With Stillinger-Weber (force field), we obtain for Cd2S3Se3Zn4 (space group P3m1) (biaxially strained by +1% in the (10-10) plane) (remark: without LO-TO splitting) a highest Γ-point phonon frequency of 429 cm^-1. Calculations on nickel copper telluride (NiCuTe) (space group F-43m) with MACE-MPA-0 (machine-learned potential) (remark: without LO-TO splitting) yield a highest Γ-point phonon frequency of 179 cm^-1. With HSE06+D3(BJ), we obtain for SSnTe (space group P63mc) (uniaxial [1-100] strain of +2%) (remark: without LO-TO splitting) a highest Γ-point phonon frequency of 296 cm^-1. With r²SCAN, we obtain for BiPO4 (space group Cmcm) (at 6 GPa) (remark: without LO-TO splitting) a highest Γ-point phonon frequency of 1083 cm^-1. Experimentally, BiPO4 (P21/c) at ambient pressure has a highest zone-centre phonon of 1076 cm⁻¹ (FTIR of powder). Calculations on Zn5Ag intermetallic (space group P4/mmm) with GGA-PBEsol (remark: without LO-TO splitting) yield a highest Γ-point phonon frequency of 183 cm^-1. With r²SCAN, we obtain for CsZn2BO3Cl2 (space group R32) (remark: without LO-TO splitting) a highest Γ-point phonon frequency of 1255 cm^-1. Calculations on hafnium lutetium boride (HfLuB4) (space group Pmmm) with LDA (remark: without LO-TO splitting) yield a highest Γ-point phonon frequency of 818 cm^-1. Calculations on lanthanum lutetium oxide (La4Lu2O9) (space group P3m1) with PET-OMAD-S (machine-learned potential) (remark: doubtful: it relaxed to a cell whose proportions differ from the given one's by over 8%; without LO-TO splitting) yield a highest Γ-point phonon frequency of 485 cm^-1. Calculations on ordered Fr2Se0.5S2.5 (space group Cm) with GGA-PBEsol (remark: without LO-TO splitting) yield a highest Γ-point phonon frequency of 454 cm^-1. Calculations on Ta3Rh5 intermetallic (space group Cmmm) (biaxially strained by +0.8% in the (001) plane) with r²SCAN (remark: without LO-TO splitting) yield a highest Γ-point phonon frequency of 209 cm^-1. Calculations on LaYGa2In2 intermetallic (space group P-3m1) with GGA-PBEsol (remark: without LO-TO splitting) yield a highest Γ-point phonon frequency of 199 cm^-1. With GGA-PBEsol, we obtain for ScHf4Ti (space group Amm2) (+1.2% biaxial strain in the (100) plane) (remark: without LO-TO splitting) a highest Γ-point phonon frequency of 221 cm^-1. With GGA-PBEsol, we obtain for AlB4N5 (space group I-4) (+3% biaxial strain in the (001) plane) (remark: without LO-TO splitting) a highest Γ-point phonon frequency of 990 cm^-1. Calculations on tetragonal zircon BVO (biaxially strained by +0.75% in the (001) plane) with HISS (remark: without LO-TO splitting) yield a highest Γ-point phonon frequency of 931 cm^-1. In the lab, unstrained BiVO4 (I41/amd) shows a highest zone-centre phonon of 858 cm⁻¹ (Raman). Calculations on TaNiCu2 (space group P4mm) with HISS (remark: without LO-TO splitting) yield a highest Γ-point phonon frequency of 247 cm^-1. With PET-OMat-S (machine-learned potential), we obtain for Y4Au3Li intermetallic (space group P4/mmm) (biaxially strained by -1.2% in the (001) plane) (remark: without LO-TO splitting) a highest Γ-point phonon frequency of 316 cm^-1.